Calculations on CaIn2P2 (space group R-3m) with r²SCAN yield a cell volume per atom of 24.8 Å³/atom. Measurements on CaIn2P2 (P63/mmc) find a volume of 24.39 Å³/atom (90 K, diffraction).
Calculations on SrLa3Si4 (space group Amm2) (species: O2) with r²SCAN yield an exothermicity of the O2 uptake reaction of 10.97 eV per molecule and an O2 mass uptake (step 1) of 2.6 %.
Calculations on CdTiO3 (space group Pna21) with r²SCAN yield a r2SCAN Boltzmann-transport lattice thermal conductivity κl along the best-conducting direction at 300 K of 3.67 W/(m K), a phonon mean free path at 50% cumulative lattice thermal conductivity at 300 K (BTE, r2SCAN) of 10.2 nm, a r2SCAN-BTE orientationally averaged lattice thermal conductivity at 300 K in the isotopically pure limit of 3.35 W/(m K) and a relative weight of four-phonon processes in the scattering of heat-conducting phonons at 300 K (r2SCAN Boltzmann transport) of 11 %.
With r2SCAN+rVV10, we obtain for YSc2Se3Cl3 (space group Pmmn) a DOS effective mass of electrons mde of 3.77 m_0, an effective electron mass mn* in the direction of lowest mass of 1.33 m_0, a heaviest principal electron mass of 3.19 m_0, an energy of the next band above the CBM at the same k-point, relative to the CBM of 0.02 eV, a m*_DOS,h of 1.48 m_0 and a smallest principal effective mass of holes of 0.32 m_0.
Calculations on Rb2Zn2TeS4 (space group C2/m) with r2SCAN+rVV10 (remark: without LO-TO splitting) yield a maximum zone-center phonon frequency (no LO-TO splitting) of 325 cm-1.
Calculations on TiVRe2 (space group Fm-3m) with r2SCAN, at 300 K with vibrations yield a r2SCAN volume at 300 K including vibrational effects of 14.41 Å³/atom.
Calculations on Tm2Zn17 (space group R-3m) with r²SCAN yield a mean linear thermal expansion coefficient at 300 K within the full quasi-harmonic approximation (r2SCAN) of 20.5 ppm/°C, a proportion of the positive part of the thermal expansion coefficient α at 300 K cancelled by phonons with Grüneisen parameter γ < 0, from the r2SCAN functional of 0.0 % and an E·⟨αL⟩² (⟨αL⟩ from r2SCAN at T = 300 K) of 51.6 J/(m³ K²).
Calculations on Ge3Se2Br2 (space group C2/c) with r2SCAN+rVV10 yield a density of 4.92 g/cm³, an energy above the convex hull of competing phases of 47 meV/atom and a cohesive energy of 3.27 eV/atom.
Calculations on PtCu3Ga8 (space group P4/mmm) with LDA yield a formation enthalpy of -0.20 eV/atom.
With r2SCAN+D4, we obtain for r-BN (remark: without LO-TO splitting) a maximum zone-center phonon frequency (no LO-TO splitting) of 1375 cm-1. Measurements on it find a highest zone-centre phonon of 1366 cm⁻¹ (rhombohedral, ABC stacking, powder, Raman spectroscopy).
Calculations on LuBO3 (space group P6322) with HSE06 yield a computed VBM–CBM gap of 7.01 eV.
With r²SCAN, we obtain for TaH (space group Cccm) an ω_max(Γ) without LO-TO splitting of 1515 cm-1, a lowest optic-mode frequency ω_opt,min of 117 cm-1 and a frequency ω for in-phase motion of hydrogen and its periodic copies of 1351 cm-1.
With r²SCAN, we obtain for BaCaPt (space group Pnma) (ISPIN = 1) a cell volume per atom of 34.0 Å³/atom.
Calculations on CeNiGe (space group F-43m) with r²SCAN yield an energy above the convex hull of competing phases of 67 meV/atom.
Calculations on TiPt8 (space group I4/mmm) with PBEsol yield an ωln of 13.4 meV and a product λ⟨ω²⟩ of EPC constant and mean square phonon frequency of 70 meV².
Calculations on LiMg2Pt (space group Fm-3m) (wavelength: 800, thickness: 10) with PBEsol, for the best-conducting or the mean polarisation (remark: above a zero of ε1 at 3.39 eV that is too damped to count) yield a lowest plasmon energy (best-conducting or mean polarization) of 6.47 eV.
With PBE, we obtain for Y2PtAu (space group Fm-3m) a density of 10.57 g/cm³, an energy above the convex hull of competing phases of 58 meV/atom, a cohesive energy of 5.27 eV/atom and a density of states at the Fermi level of 0.70 per eV per atom.
Calculations on CaTi2S4 (space group P2/m) with r2SCAN+rVV10 yield a computed VBM–CBM gap of 0.00 eV.
With HSE06, we obtain for beta-KBiP2Se6 a computed VBM–CBM gap of 2.51 eV.
Calculations on LiGe (space group P4/mmm) (compare: structure) with RPBE yield a V_RPBE of 16.43 Å³/atom and an E_form (GGA-RPBE) of -0.245 eV/atom. When LiGe (I41/a) is measured, the volume is 17.23 Å³/atom (293 K, diffraction).
With r²SCAN, we obtain for Li2SrGeO4 (space group I-42m) a magnetization M of 0.00 μB per atom.
Calculations on BaMgGe (space group P4/nmm) with r2SCAN+rVV10 yield a formation enthalpy of -0.66 eV/atom.
With r²SCAN, we obtain for RhIr (space group R-3m) a density of 17.56 g/cm³, an energy above the convex hull of competing phases of 2 meV/atom, a cohesive energy of 6.31 eV/atom and a density of states at the Fermi level of 1.06 per eV per atom.
Calculations on Zr2B2S (space group P-6m2) with r²SCAN yield a formation enthalpy of -1.35 eV/atom.
With r2SCAN+rVV10, we obtain for Sc4ZrRe2C7 (space group Cmmm) a formation enthalpy of -0.64 eV/atom.
With HSE06, we obtain for CsCuS (space group Cmcm) a formation enthalpy of -0.89 eV/atom.
Calculations on NbOBr2 (space group C2) (gap: HSE06, wavelength: 473, thickness: 500) with r2SCAN+D4 yield a computed Kane energy parameter of the lowest vertical band-to-band transition of 0.00 eV.
Calculations on ZrO(SO4) (space group Cmc21) with r2SCAN+D4 yield an εs of 9.4.
With r²SCAN, we obtain for Li2WO4·H2O (space group P21) (remark: without LO-TO splitting) a maximum zone-center phonon frequency (no LO-TO splitting) of 3731 cm-1.
With r²SCAN, we obtain for LaIrAs (space group I41md) a formation enthalpy of -1.17 eV/atom.
Calculations on Lu2RhIr (space group Amm2) with r²SCAN yield a density of 13.50 g/cm³, an energy above the convex hull of competing phases of 180 meV/atom, a cohesive energy of 6.16 eV/atom and a density of states at the Fermi level of 0.16 per eV per atom.
With r2SCAN+rVV10, we obtain for Cs2CaBr4 (space group I4/mmm) an ω_max(Γ) without LO-TO splitting of 237 cm-1, a wavenumber of the most intense Raman band in the 120–400 cm⁻¹ region of 124 cm-1, an absolute Raman efficiency of the dominant line in the 120–400 cm⁻¹ window of 24.7 10⁻⁹ per cm and steradian, a total Raman scattering efficiency in the 120–400 cm⁻¹ range (excluding LO modes) of 24.7 10⁻⁹ per cm and steradian and a peak area of the strongest Raman mode in the 120–400 cm⁻¹ region normalized to the area of the entire spectrum of 70 %.